Within DFT (PBEsol), orthorhombic Rb2NaAgTiSe4 (space group No. 21) is found to have an atomic volume of 30.4 Å^3/atom. Within DFT (PBEsol), monoclinic Ta2CrMn2Fe (space group No. 12) is found to have an atomic volume of 12.8 Å^3/atom. Within DFT (PBEsol), CsLiSO4 (space group F-43m) is found to have an atomic volume of 17.0 Å^3/atom. Experimentally, CsLiSO4 (Pnma) has a volume of 16.19 Å³/atom (diffraction). HfThCl8 (space group I-4m2) (+1.5% biaxial strain in the (110) plane) was studied in r2SCAN meta-GGA, where its atomic volume equals 25.7 Å^3/atom. Within MACE-MPA-0 (machine-learned potential), tetragonal CaCo2SiGa (space group No. 107) is found to have an atomic volume of 15.9 Å^3/atom. Within optB88-vdW, orthorhombic HfPSe (space group No. 71) is found to have an atomic volume of 19.2 Å^3/atom. Hg4STeSe2 (space group Cm) was studied in r2SCAN meta-GGA, where its atomic volume equals 30.0 Å^3/atom. Within mBEEF, InAl2BP4 (space group R3m) (at 4 GPa) is found to have an atomic volume of 18.6 Å^3/atom. tetragonal MgHfPd (space group No. 129) was studied in SevenNet-l3i5 (machine-learned potential), where its atomic volume equals 19.0 Å^3/atom. trigonal Tl3ClBr2 (space group No. 164) was studied in PBEsol+SOC, where its atomic volume equals 33.7 Å^3/atom. Within MACE-MPA-0 (machine-learned potential), rhombohedral Ga3ScO6 (space group No. 148) is found to have an atomic volume of 10.9 Å^3/atom. BaLu2Se3 (space group P-3m1) was studied in OFR2, where its atomic volume equals 25.0 Å^3/atom. Within DFT-LDA, tetragonal Cs2KOI (space group No. 123) is found to have an atomic volume of 33.4 Å^3/atom. orthorhombic MgLaScZrO (space group No. 47) was studied in DFT (PBEsol), where its atomic volume equals 20.1 Å^3/atom. Within HSE06 hybrid DFT, monoclinic AgBTe2 (space group No. 12) is found to have an atomic volume of 25.1 Å^3/atom. CaLaIrCu (space group Amm2) was studied in MS1, where its atomic volume equals 23.5 Å^3/atom. Within r²SCAN+rVV10, orthorhombic MoNi3 (space group No. 47) is found to have an atomic volume of 11.6 Å^3/atom. As measured, MoNi3 (Pmmn) has a volume of 11.90 Å³/atom (diffraction). Ti3Ir2NiSi3 (space group P-62m) was studied in MACE-MPA-0 (machine-learned potential), where its atomic volume equals 14.0 Å^3/atom. Within SOGGA, rhombohedral CaLa2Ir (space group No. 160) is found to have an atomic volume of 35.3 Å^3/atom. orthorhombic Ga2AsSb (space group No. 31) was studied in r2SCAN meta-GGA, where its atomic volume equals 25.7 Å^3/atom. Within vdW-DF-cx, Ba2PdH4 (space group I4/mmm) is found to have an atomic volume of 17.2 Å^3/atom. trigonal BaIrGeO6 (space group No. 149) was studied in MACE-MPA-0 (machine-learned potential) (remark: not the ground state), where its atomic volume equals 15.3 Å^3/atom. TlBiS2 (space group R-3m) was studied in r2SCAN meta-GGA, where its atomic volume equals 27.3 Å^3/atom. In experiments on it, the volume is 26.59 Å³/atom (295 K, diffraction). trigonal Al2NP (space group No. 156) (-0.8% biaxial strain in the (11-20) plane) was studied in HSEsol, where its atomic volume equals 14.5 Å^3/atom.